Calculated properties

[DFT (LDA)] Zr3Hf2AlC2 (zirconium hafnium aluminum carbide) (space group P3m1, no. 156) (remark: doubtful: it includes the strain energy of another functional's geometry): ΔHf = -0.59 eV per atom
[mBEEF] Pb3Sn3Se2Te4 (space group C2/m, no. 12) (remark: doubtful: it includes the strain energy of another functional's geometry): ΔHf = -0.34 eV per atom
[r2SCAN+SOC] SnPbGe4 (tin lead germanide) (space group Imm2, no. 44), [010], [100] shear strain component = +2.25%: calculated bandgap energy = 0.00 eV
[r2SCAN+D3(BJ)-ATM] MgCdHg2S4 (magnesium cadmium mercury sulfide) (space group Pm, no. 6): ΔHf = -0.77 eV per atom
[PET-OMat-S+D3(BJ) (machine-learned potential)] Na4Ag2Br5Cl (space group Cmmm): V/N = 24.3 A^3/atom
[OFR2] L12 TiPd3, +0.75% (111) biaxial strain: V/N = 14.7 A^3/atom; vs experimental value: unstrained TiPd3 (Pm-3m): volume = 13.94 Å³/atom (diffraction)
[MS-PBEl] Ga2Al2N3Sb (space group Cmm2, no. 35): calculated bandgap energy = 0.00 eV
[DFT (r2SCAN)] Sc4AsSbPBi (space group P2/m): V/N = 23.0 A^3/atom
[DFT (PBEsol)] HfHgTe2 (hafnium mercury telluride) (space group R-3m, no. 166): ΔHf = -0.52 eV per atom
[MACE-MPA-0 (machine-learned potential)] CaPd2PAs (space group I4mm, no. 107): lowest q = 0 optical phonon frequency ν_opt (minus sign if imaginary) = 51.05 cm-1
[DFT (r2SCAN)] ScSbCr2O6 (space group R3, no. 146) (remark: not the ground state): density ρ = 5.480 g/cm^3, mean NN distance = 2.023 angstrom, lattice parameter along the a axis = 5.340 angstrom, unit cell dimension c = 13.50 angstrom, mean distance d_avg of the 6 nearest atoms from the Cr site = 1.999 angstrom
[rev-vdW-DF2] HfSnS4 (hafnium tin sulfide) (space group P3m1, no. 156), -0.75% (0001) biaxial strain: E_strained − E_unstrained = 1.302 meV atom⁻¹, average of the two in-plane principal stresses (tension taken as positive) = -1.183 GPa
[DFT (LDA)] tetragonal silicon disulfide (space group I-42d, no. 122), ε_[100] = +1%, uniaxial: calculated lowest direct bandgap = 3.166 eV
[r2SCAN+rVV10] TiSSe (space group Pmn2_1, no. 31): lattice parameter along the a axis = 3.470 angstrom, lattice constant b = 6.013 angstrom, unit cell dimension c = 12.12 angstrom, density ρ = 4.172 g/cm^3, mean NN distance = 2.454 angstrom
[PET-OMAD-S (machine-learned potential)] LiLaAg2 intermetallic (space group R-3m, no. 166): lowest q = 0 optical phonon frequency ν_opt (minus sign if imaginary) = 90.35 cm-1
[DFT (PBEsol)] Ba2SrPbTe2S2 (space group P2/m) (remark: doubtful: the cell and its end members may not have kept one structure): mixing energy relative to Ba2SrPbTe4 and Ba2SrPbS4 in the P2/m structure = 77.20 meV atom⁻¹